Calculated properties

HSEsol run on antifluorite Mg2Ge (Fm-3m) finished: heat of formation = -0.3 eV/atom [observed: formation enthalpy -120 kJ/mol (most negative of the published measurements)]
r2SCAN run on LiVF₃ (R32, no. 155) finished: heat of formation = -3.1 eV/atom
PBE run on MnFe2OsPt2 (P4/mmm) finished: max. atomic moment = 3.53 μB, net magnetization = 0.00 T, absolute value of the spin polarization at E_F = 0.0 %, magnetic energy difference ΔE = E_other − E_FM (lowest-energy other order) = -182 meV per magnetic atom
r2SCAN+U run on NiMnTeO₆ (P312, no. 149) finished: mean atomic volume = 10 Å^3/atom
PBE run on Gd₂MgCu₂ (P4/mbm, no. 127) finished: bulk elastic modulus = 58 GPa
r2SCAN run on Fe₃Ni₄As₄ (P4mm, no. 99) finished: mean atomic volume = 14 Å^3/atom
r2SCAN+rVV10 run on CsKH2 (R-3m) finished: calculated density = 2.74 g/cm3, energy relative to competing phases = 19 meV per atom, energy of cohesion = 1.88 eV/atom
r2SCAN run on orthorhombic LaMnO₃ finished: calculated density = 6.68 g/cm3, energy of cohesion = 6.15 eV/atom, electronic DOS g(E_F) = 0.094 per eV per atom [observed: density 6.89 g/cm³ (pseudocubic distorted perovskite, calculated from crystal structure), cohesive energy 6.084 eV per atom (perovskite)]
r2SCAN+U run on LiFe2F6 (P1) finished: magnetic moment = 0.1 μB per atom
r2SCAN run on ThNiAs₂ (P4/nmm, no. 129) finished: calculated density = 9.37 g/cm3, energy relative to competing phases = 52 meV per atom, energy of cohesion = 5.07 eV/atom, electronic DOS g(E_F) = 0.85 per eV per atom
r2SCAN+U run on Rb₂Mn₂HCl₅ (P4/mmm, no. 123) finished: theoretical E_g^dir = 4.09 eV
HSE06 run on ZrI₂ (Pnma, no. 62) finished: theoretical energy band gap = 0.7 eV [observed: ZrI2 (α (β-MoTe2 type), P21/m): band gap 0.1 eV (approximate, electrical)]
r2SCAN run on Tc2FeB2 (P4/mbm) finished: mean atomic volume = 10 Å^3/atom
PBE run on BaCd₂P₂ (I4₁/amd, no. 141) finished: mean atomic volume = 31 Å^3/atom
HSE06+D3 run on AlSeBr (Pca2₁, no. 29) finished: theoretical energy band gap = 4.6 eV
r2SCAN+rVV10 run on KNaTiO₃ (C2/c, no. 15) finished: calculated density = 3.12 g/cm3, energy relative to competing phases = -14 meV per atom, energy of cohesion = 5.30 eV/atom
r2SCAN run on beta-NaLiSO4 (P31c) finished: calculated density = 2.55 g/cm3, energy relative to competing phases = -3 meV per atom, energy of cohesion = 4.43 eV/atom [observed: density 2.54 g/cm³ (hexagonal)]
r2SCAN+U run on perovskite KVF3 (Pm-3m) finished: calculated density = 3.45 g/cm3, energy relative to competing phases = -22 meV per atom
r2SCAN run on AgCu₃V₄O₁₂ (Im3̄, no. 204) finished: heat of formation = -1.9 eV/atom
r2SCAN+rVV10 run on K₂CuVS₄ (Fddd, no. 70) finished: heat of formation = -1.2 eV/atom
r2SCAN run on NaCa₂SbH₂ (Cmcm, no. 63) finished: theoretical E_g^dir = 1.99 eV
r2SCAN run on Li₂NbF₆ (P3̄1m, no. 162) finished: mean atomic volume = 11 Å^3/atom [observed: volume 10.95 Å³/atom (diffraction)]
HSE06 run on MnBrCl (Pmn2₁, no. 31) finished: max. atomic moment = 4.49 μB, net magnetization = 0.00 T, magnetic energy difference ΔE = E_other − E_FM (lowest-energy other order) = -30 meV per magnetic atom
r2SCAN run on LaAuAs2 (P21/m) finished: calculated density = 8.34 g/cm3, energy relative to competing phases = 101 meV per atom, energy of cohesion = 4.11 eV/atom, electronic DOS g(E_F) = 0.03 per eV per atom
r2SCAN+U run on K₃Cr₄F₁₂ (Pm, no. 6) finished: mean atomic volume = 14 Å^3/atom
r2SCAN run on BaB₂S₄ (Cc, no. 9) finished: mean atomic volume = 22 Å^3/atom [observed: volume 20.99 Å³/atom (diffraction)]
r2SCAN run on BaNiF₆ (R3̄m, no. 166) finished: mean atomic volume = 13 Å^3/atom
PBE run on SrFeH₈ (P2₁/m, no. 11) finished: calculated density = 3.04 g/cm3, energy relative to competing phases = 19 meV per atom, energy of cohesion = 2.68 eV/atom
r2SCAN+U run on Cs₂CrO₃ (Cmcm, no. 63) finished: calculated density = 4.52 g/cm3, energy relative to competing phases = 47 meV per atom
r2SCAN run on LiNbB3H (Cm), no spin finished: calculated density = 4.08 g/cm3, energy of cohesion = 5.26 eV/atom, electronic DOS g(E_F) = 0.24 per eV per atom
r2SCAN run on SrRh₃Ga₂ (P6/mmm, no. 191) finished: calculated density = 8.40 g/cm3, energy of cohesion = 4.67 eV/atom, electronic DOS g(E_F) = 0.44 per eV per atom
PBE run on Y₂GeI₂ (R3̄m, no. 166) finished: calculated density = 4.65 g/cm3, energy relative to competing phases = -47 meV per atom, energy of cohesion = 4.21 eV/atom